First-principles data

Q: What does r²SCAN give for AlSiP (space group P3m1, #156) ((0001) in-plane biaxial strain of -3%)?
A: The lattice parameter a is 3.744 Å, the unit cell dimension c is 9.657 Å, the D_calc is 2.438 g/cm³, the average nearest-neighbor distance is 2.310 Å, the minimum first-shell coordination distance d_min of Si is 2.278 Å and the largest Si–ligand distance in the first coordination shell is 2.473 Å.

Q: What does r²SCAN give for L12 zirconium trialuminide (under an applied pressure of 3 GPa)?
A: The lattice parameter a is 4.050 Å, the D_calc is 4.303 g/cm³, the average nearest-neighbor distance is 2.864 Å, the minimum first-shell coordination distance d_min of Zr is 2.864 Å, the largest Zr–ligand distance in the first coordination shell is 2.864 Å and the change in cell volume is -2.532 %.
Measurements on ZrAl3 (L1_2, Pm-3m) at ambient pressure find a = 4.05 Å (precipitate in Al-Li alloys). Measurements on ZrAl3 (tetragonal, I4/mmm) at ambient pressure find a density of 4.1 g/cm³.

Task: estimate the r²SCAN result for MgSc2Pd3 (space group P4/mmm, #123) (+3.6% strain applied along the [110] axis).
Answer: lattice parameter a 3.326 Å, unit cell dimension c 9.469 Å, D_calc 6.876 g/cm³, average nearest-neighbor distance 2.785 Å, minimum first-shell coordination distance d_min of Mg 2.774 Å and largest Mg–ligand distance in the first coordination shell 3.326 Å

Task: estimate the r²SCAN result for HfZr2Rh6Ga3 (space group Immm, #71) (under an applied pressure of 5 GPa).
Answer: lattice parameter a 4.183 Å, unit-cell edge length b 6.896 Å, unit cell dimension c 12.54 Å, D_calc 10.90 g/cm³, average nearest-neighbor distance 2.701 Å and minimum first-shell coordination distance d_min of Ga 2.696 Å

Task: estimate the PBEsol result for Au2In2SnSb (space group P-4m2, #115).
Answer: lattice parameter a 4.685 Å, unit cell dimension c 6.666 Å, D_calc 9.807 g/cm³ and average nearest-neighbor distance 2.866 Å

Task: estimate the r²SCAN result for In5PSb4 (space group R3m, #160) ((0001) in-plane biaxial strain of +1.5%).
Answer: lattice parameter a 4.615 Å, unit cell dimension c 55.24 Å, D_calc 5.339 g/cm³, average nearest-neighbor distance 2.769 Å, minimum first-shell coordination distance d_min of In 2.567 Å and largest In–ligand distance in the first coordination shell 2.847 Å

Q: What does r²SCAN give for BaTiNb2O8 (space group P-3m1, #164) (-1.5% strain applied along the [11-20] axis)?
A: The lattice parameter a is 5.788 Å, the unit cell dimension c is 7.071 Å, the D_calc is 4.087 g/cm³, the average nearest-neighbor distance is 1.920 Å, the minimum first-shell coordination distance d_min of Ti is 1.940 Å and the largest Ti–ligand distance in the first coordination shell is 1.947 Å.

Q: What does r²SCAN give for alpha-Ga2O3 (space group R-3c)?
A: The lattice parameter a is 4.998 Å, the unit cell dimension c is 13.47 Å, the D_calc is 6.407 g/cm³, the average nearest-neighbor distance is 1.932 Å and the avg. distance from Ga to its 6 NNs is 2.004 Å.
Experimentally, it has a = 4.979, c = 13.429 Å (α (corundum type), 297 K, X-ray diffraction) and a density of 6.48 g/cm³ (α, 293 K).

Task: estimate the r²SCAN result for iridium ((111) in-plane biaxial strain of -0.8%).
Answer: lattice parameter a 3.831 Å, D_calc 22.72 g/cm³, average nearest-neighbor distance 2.697 Å, minimum first-shell coordination distance d_min of Ir 2.697 Å, largest Ir–ligand distance in the first coordination shell 2.720 Å and strain perpendicular to the (111) plane 0.450 %
Experiment gives unstrained Ir (Fm-3m) a = 3.839 Å (293 K). Experiment gives unstrained Ir (fcc, Fm-3m) a density of 22.4 g/cm³ (293 K).

Q: What does r²SCAN give for InGa2P3 (space group Cmc21) (+1.2% biaxial strain in the (100) plane)?
A: The lattice parameter a is 3.913 Å, the unit-cell edge length b is 20.81 Å, the unit cell dimension c is 6.586 Å, the D_calc is 4.300 g/cm³, the average nearest-neighbor distance is 2.404 Å and the minimum first-shell coordination distance d_min of P is 2.371 Å.

Q: What does r²SCAN give for tetragonal lead(II) titanate ((110) in-plane biaxial strain of +1.5%)?
A: The lattice parameter a is 3.884 Å, the D_calc is 7.548 g/cm³, the average nearest-neighbor distance is 1.995 Å, the minimum first-shell coordination distance d_min of Pb is 2.493 Å, the largest Pb–ligand distance in the first coordination shell is 2.857 Å and the strain perpendicular to the (110) plane is -0.714 %.
When unstrained PbTiO3 (P4mm) is measured, the density is 7.9 g/cm³ (single crystal). When unstrained PbTiO3 (tetragonal perovskite, P4mm) is measured, a = 3.899, c = 4.153 Å (298 K).

Task: estimate the r²SCAN result for KSrI3 (space group Cmcm, #63).
Answer: lattice parameter a 4.744 Å, unit-cell edge length b 15.52 Å, unit cell dimension c 12.02 Å, D_calc 3.809 g/cm³, average nearest-neighbor distance 3.330 Å and minimum first-shell coordination distance d_min of Sr 3.266 Å

Q: What does r²SCAN give for Cs3KAu2AsP (space group Pm, #6) ((001) in-plane biaxial strain of +2%)?
A: The lattice parameter a is 6.601 Å, the unit-cell edge length b is 6.764 Å, the unit cell dimension c is 6.697 Å, the D_calc is 5.533 g/cm³, the average nearest-neighbor distance is 3.014 Å and the minimum first-shell coordination distance d_min of Au is 2.387 Å.

Task: estimate the HSE06 result for NiAs-type BaO (space group P63/mmc).
Answer: lattice parameter a 3.782 Å, unit cell dimension c 6.595 Å, D_calc 6.234 g/cm³, average nearest-neighbor distance 2.736 Å, minimum first-shell coordination distance d_min of O 2.736 Å and largest O–ligand distance in the first coordination shell 2.736 Å
Measurements on BaO (rock salt, Fm-3m) find a density of 5.992 g/cm³ (298 K, X-ray density).

Task: estimate the r²SCAN result for Ba2RhCu2 (space group R-3m, #166).
Answer: lattice parameter a 4.342 Å, unit cell dimension c 28.37 Å, D_calc 5.427 g/cm³ and average nearest-neighbor distance 2.686 Å

Task: estimate the PBEsol result for β-Y2Si2O7 (space group C2/m).
Answer: lattice parameter a 6.854 Å, unit-cell edge length b 8.966 Å, unit cell dimension c 4.740 Å, D_calc 4.030 g/cm³, average nearest-neighbor distance 1.746 Å and angle between the a and c axes of the conventional cell 101.8 degrees
When it is measured, a = 6.873, b = 8.97, c = 4.718 Å (298 K, on the paper's own axes) and the density is 4.05 g/cm³ (keiviite, monoclinic, thortveitite group).